According to r²SCAN, P$_{3}$Sb in R3 has a ΔH$_{f}$ of 0.10 eV atom⁻¹.
According to SCAN, Ir$_{2}$Rh$_{2}$Y$_{3}$Zr in P4mm (remark: doubtful: it includes the strain energy of another functional's geometry) has a ΔH$_{f}$ of -0.96 eV atom⁻¹.
According to HSE06, Hf4Pt3Au in Pm has a ΔH$_{f}$ of -1.10 eV atom⁻¹.
According to HSE06, NiSn$_{2}$ in I4/mcm (remark: doubtful: it includes the strain energy of another functional's geometry) has a ΔH$_{f}$ of -0.12 eV atom⁻¹.
At the OFR2 level, Sb$_{3}$Sc$_{3}$TeY in Imma (remark: doubtful: it includes the strain energy of another functional's geometry) shows a ΔH$_{f}$ of -1.16 eV atom⁻¹.
According to PET-MAD-S 1.6 (machine-learned potential), Zn4S2SeTe in P3m1 has a ΔH$_{f}$ of -0.82 eV atom⁻¹.
According to LDA, CdI$_{6}$Pb$_{2}$ in P-31m (remark: doubtful: it includes the strain energy of another functional's geometry) has a ΔH$_{f}$ of -0.91 eV atom⁻¹.
According to RPA@r2SCAN, niobium monosulfide in P6$_{3}$/mmc (B4-type starting model) has a ΔH$_{f}$ of -0.59 eV atom⁻¹.
At the PBEsol level, Co2Ni2GeSi in P4mm shows a ΔH$_{f}$ of -0.31 eV atom⁻¹.
At the vdW-DF-cx level, Ni$_{2}$Ta in Fd-3m (remark: doubtful: it includes the strain energy of another functional's geometry) shows a ΔH$_{f}$ of -0.27 eV atom⁻¹.
At the MACE-MPA-0 (machine-learned potential) level, IrSe$_{12}$Y$_{6}$ in R-3 shows a ΔH$_{f}$ of -1.43 eV atom⁻¹.
At the r²SCAN level, FeCu7 in Fm-3m (remark: not the ground state) shows a ΔH$_{f}$ of 0.12 eV atom⁻¹.
At the r²SCAN level, Ti2Ga in Cmcm shows a ΔH$_{f}$ of -0.40 eV atom⁻¹. In experiments on Ti2Ga (P63/mmc), the formation enthalpy is -117 kJ/mol (powder, 298 K, direct synthesis calorimetry).
At the PET-OMAD-S (machine-learned potential) level, Cu3AsS4 in I-42m shows a ΔH$_{f}$ of -0.24 eV atom⁻¹. In the lab, Cu3AsS4 (phase not stated) shows a formation enthalpy of -0.2231 eV/atom (298 K, EMF).
According to LDA, Ag$_{4}$CoCu$_{5}$ in P3m1 (remark: doubtful: it includes the strain energy of another functional's geometry) has a ΔH$_{f}$ of 0.19 eV atom⁻¹.
According to PET-OMAD-S (machine-learned potential), Au$_{2}$S$_{2}$SeSi in Imm2 has a ΔH$_{f}$ of -0.12 eV atom⁻¹.
At the PBEsol level, SrCu3InO4 in Ama2 shows a ΔH$_{f}$ of -1.08 eV atom⁻¹.
According to PET-OMat-S (machine-learned potential), SnPb2STe2 in C2/m (C2/m order) has a ΔH$_{f}$ of -0.39 eV atom⁻¹.
According to r²SCAN, BaCaFeSe$_{6}$Sr in P4$_{2}$/mmc (remark: doubtful: it includes the strain energy of another functional's geometry) has a ΔH$_{f}$ of -1.17 eV atom⁻¹.
According to r²SCAN, ZrTiMoPd in P4mm has a ΔH$_{f}$ of -0.41 eV atom⁻¹.
At the HSE06 level, nickel diselenide in P6$_{3}$/mmc (remark: doubtful: it includes the strain energy of another functional's geometry) shows a ΔH$_{f}$ of -0.13 eV atom⁻¹. Experimentally, NiSe2 (Pa-3) has a formation enthalpy of -108.9 kJ/mol (298 K, quoted from Gmelin's Handbook of Inorganic Chemistry).
At the r2SCAN+D3(BJ) level, C$_{7}$H$_{4}$Br$_{2}$Se in P2$_{1}$/m shows a ΔH$_{f}$ of 0.12 eV atom⁻¹.
At the r²SCAN level, As$_{3}$Ga$_{7}$N$_{2}$P$_{2}$ in R3m shows a ΔH$_{f}$ of -0.27 eV atom⁻¹.
According to PET-OMat-S (machine-learned potential), CrN$_{3}$Nb$_{2}$ in I4/mmm has a ΔH$_{f}$ of -0.77 eV atom⁻¹.
According to RPA@PBEsol, Al$_{5}$CoRu$_{4}$ in P4/mmm (remark: doubtful: it includes the strain energy of another functional's geometry) has a ΔH$_{f}$ of -0.60 eV atom⁻¹.
At the MACE-MPA-0 (machine-learned potential) level, VMnFeAl in F-43m shows a ΔH$_{f}$ of -0.36 eV atom⁻¹.
According to r²SCAN, As$_{3}$B$_{2}$In$_{2}$Sb in Fmm2 has a ΔH$_{f}$ of 0.16 eV atom⁻¹.
At the r2SCAN+rVV10 level, Nb$_{2}$Ni$_{3}$S$_{8}$ in P-3m1 (remark: not the ground state) shows a ΔH$_{f}$ of -0.76 eV atom⁻¹.
According to r²SCAN, Ba$_{3}$Fe$_{2}$O$_{9}$Sn in P-3m1 has a ΔH$_{f}$ of -2.26 eV atom⁻¹.
According to PBEsol, Co$_{5}$Cr$_{2}$Ta in Cmmm has a ΔH$_{f}$ of 0.02 eV atom⁻¹.
According to SevenNet-l3i5+D3(BJ) (machine-learned potential), C$_{12}$H$_{8}$N$_{4}$O$_{2}$ in C2/m has a ΔH$_{f}$ of -0.06 eV atom⁻¹.
According to HSE06, ClCs$_{6}$FH$_{4}$ in C2/m has a ΔH$_{f}$ of -0.91 eV atom⁻¹.